Tl2HgO2 in P-3m1
functional: PBEsol
crystal density: 9.49 g/cm³

Ba2S2O7 in Pm
functional: r2SCANh
calculated Eg^dir: 5.04 eV
crystal density: 4.40 g/cm³
ΔE vs. competing phases: 21 meV atom⁻¹

Fe2VO5 in C2/c
functional: r2SCAN+U
crystal density: 4.10 g/cm³

LiNi2FeO4 in P2/m
functional: r2SCAN+U
crystal density: 5.65 g/cm³
ΔE vs. competing phases: 30 meV atom⁻¹

K2MoO4 in P-3m1
functional: r²SCAN
crystal density: 3.00 g/cm³
ΔE vs. competing phases: 31 meV atom⁻¹
E_coh: 4.92 eV per atom
observed: K2MoO4 (monoclinic, C2/m): density = 3.105 g/cm³ (X-ray powder diffraction)

NaLiV2O4 in C2/m
functional: r2SCAN+U
formation enthalpy: -2.41 eV per atom

Lu2CTe in R-3m
functional: PBEsol
crystal density: 10.24 g/cm³
total density of states (TDOS) at EF: 0.18 per eV per atom

YSI in Pmmn
functional: r2SCAN+D3
formation enthalpy: -2.09 eV per atom

KNi2As2 in I4/mmm
functional: r²SCAN
formation enthalpy: -0.44 eV per atom

MnCr2S4 in P63mc
functional: r²SCAN
maximum atomic magnetic moment μ_max: 4.12 μB
magnetization: 0.55 T
FM stabilisation energy against the most favourable competing order: -73 meV per magnetic atom
observed: MnCr2S4 (Fd-3m): ordered moment = 4.7 μB (powder, for Mn, 4.2 K, neutron diffraction); MnCr2S4 (spinel, Fd-3m): saturation moment per atom = 0.171 μB (canted Yafet-Kittel spin structure)

CuScS2 in P3m1
functional: r²SCAN
formation enthalpy: -1.49 eV per atom

TaFe3B2 in P6/mmm, spin polarization neglected
functional: PBE
crystal density: 10.25 g/cm³
E_coh: 6.26 eV per atom
total density of states (TDOS) at EF: 1.00 per eV per atom